At the r2SCAN meta-GGA level, CoAsO4 (space group P2/m, monoclinic) (remark: doubtful: it includes the strain energy of another functional's geometry) shows an E_f of -1.29 eV per atom. At the PET-OMat-S+D3(BJ) (machine-learned potential) level, C12H12Cl4N2Pd (space group P-1, triclinic) shows an E_f of -0.26 eV per atom. According to r2SCAN meta-GGA, Hg3Se2Te (space group P31m, trigonal) (remark: doubtful) has an E_f of -0.21 eV per atom. According to PET-OMat-S (machine-learned potential), Fe2Rh5Pt (space group I4/mmm) has an E_f of -0.07 eV per atom. At the r2SCAN meta-GGA level, MgLaAgPb2 (space group I-4m2, tetragonal) shows an E_f of -0.37 eV per atom. According to SCAN, Zn2B2SiO7 (space group P-421m, tetragonal) (remark: doubtful: it includes the strain energy of another functional's geometry) has an E_f of -2.36 eV per atom. According to rMS-RPBEl, Hf2Nb2Ge3 (space group R-3m, rhombohedral) (remark: doubtful: it includes the strain energy of another functional's geometry) has an E_f of -0.34 eV per atom. At the r2SCAN meta-GGA level, Ba2AlGeP (space group P21/m, monoclinic) shows an E_f of -0.86 eV per atom. According to HSE06 hybrid DFT, CdPb4Te5 (space group I4/mmm, tetragonal) has an E_f of -0.44 eV per atom. At the HSE06 hybrid DFT level, FeNiAl2 (space group P4/mmm, tetragonal) shows an E_f of -0.33 eV per atom. In the lab, AlFe0.5Ni0.5 (alloy, Pm-3m) shows a formation enthalpy of -89 kJ/mol (high-temperature direct synthesis calorimetry). At the GGA-PBEsol level, ScMnPd2 (space group P4/mmm, tetragonal) shows an E_f of -0.56 eV per atom. At the r2SCAN meta-GGA level, In7PN4Sb2 (space group R3m, rhombohedral) (remark: doubtful: it includes the strain energy of another functional's geometry) shows an E_f of 0.07 eV per atom. According to r2SCAN meta-GGA, KTe3 (space group C2/m) has an E_f of -0.49 eV per atom. At the r2SCAN meta-GGA level, Cs2AgGeBr5Cl (space group I4mm) shows an E_f of -1.33 eV per atom. At the HSE06 hybrid DFT level, LaTiTaO6 (space group P-31c, trigonal) shows an E_f of -3.37 eV per atom. According to MACE-MPA-0 (machine-learned potential), Fe4C2AsSe (space group P-6m2, hexagonal) has an E_f of 0.14 eV per atom. At the r2SCAN meta-GGA level, RhRuAl (space group Fmmm, orthorhombic) (remark: doubtful: it includes the strain energy of another functional's geometry) shows an E_f of -0.24 eV per atom. According to GGA-PBEsol, KU2Se6 (space group Immm, orthorhombic) has an E_f of -1.02 eV per atom. According to r2SCAN meta-GGA, TiZr5N5 (space group C2/m, monoclinic) has an E_f of -1.79 eV per atom. According to MACE-MPA-0 (machine-learned potential), V2CoNiSi2 (space group P-4m2, tetragonal) has an E_f of -0.41 eV per atom. At the PET-OMAD-S (machine-learned potential) level, Mg2Cd2S3Se (space group R3m, rhombohedral) shows an E_f of -0.98 eV per atom. At the DFT-LDA level, NiTa2Se6 (space group C2/m, monoclinic) (remark: doubtful: it includes the strain energy of another functional's geometry) shows an E_f of -0.65 eV per atom. At the GGA-PBEsol level, CsGaCl3 (space group Fm-3m, cubic) shows an E_f of -1.50 eV per atom. According to DFT-LDA, SrNi2Sn2 (space group I4/mmm, tetragonal) (remark: doubtful: it includes the strain energy of another functional's geometry) has an E_f of -0.43 eV per atom.